Calculations on ordered Cs0.5Li0.5NbSe3 [R32, no. 155] with PET-MAD-S 1.6 (machine-learned potential) yield a volume of 25.4 Å³/atom.

Calculations on CuAg [P4/mmm, no. 123] (uniaxially strained by +3% along [001]) with PBEsol yield a volume of 14.1 Å³/atom.

Calculations on CsCl-type PtSc with PBE yield a volume of 18.0 Å³/atom. In experiments on it, the volume is 17.48 Å³/atom (diffraction).

With PBEsol, we obtain for Ta2LuScO8 [P2, no. 3] a volume of 12.0 Å³/atom.

Calculations on AlInScN3 [P3m1, no. 156] with MACE-MPA-0 (machine-learned potential) yield a volume of 11.0 Å³/atom.

Calculations on TaAlCa2O6 [P4/mmm, no. 123] with revTPSS yield a volume of 11.7 Å³/atom.

Calculations on L12 Rh3Hf (under 12 GPa) with RPBE yield a volume of 14.9 Å³/atom. In the lab, Rh3Hf (Pm-3m) at ambient pressure shows a volume of 14.96 Å³/atom (diffraction).

Calculations on NiPt2Ti3Ge3 [I-4m2, no. 119] (+2.4% (001) biaxial strain) with PBE yield a volume of 17.4 Å³/atom.

Calculations on Cu3Rh [Cmmm, no. 65] with PET-OMat-S (machine-learned potential) yield a volume of 12.5 Å³/atom.

With SevenNet-l3i5 (machine-learned potential), we obtain for NiPtSi [P63/mmc, no. 194] a volume of 12.8 Å³/atom.

Calculations on FeSi-type RuSi with r²SCAN yield a volume of 13.0 Å³/atom.

Calculations on SnTiBa2O6 [P4/mmm, no. 123] (-2.4% (100) biaxial strain) with PET-MAD-S 1.6 (machine-learned potential) yield a volume of 13.0 Å³/atom.

Calculations on LuGe2 [Cmmm, no. 65] (+1% (100) biaxial strain) with PBEsol yield a volume of 19.5 Å³/atom.

With PBE, we obtain for bcc Ti (under 3 GPa) a volume of 16.7 Å³/atom. In experiments on Ti (Im-3m) at ambient pressure, the volume is 17.68 Å³/atom (298 K, diffraction).

Calculations on chalcopyrite BeSiN2 with PBE yield a volume of 8.5 Å³/atom. Measurements on BeSiN2 (Pna21) find a volume of 8.36 Å³/atom (diffraction).

Calculations on rhombohedral AlLaO3 (under 2 GPa) with PET-OMAD-S (machine-learned potential) yield a volume of 10.9 Å³/atom. When AlLaO3 (R-3c) at ambient pressure is measured, the volume is 11.05 Å³/atom (diffraction).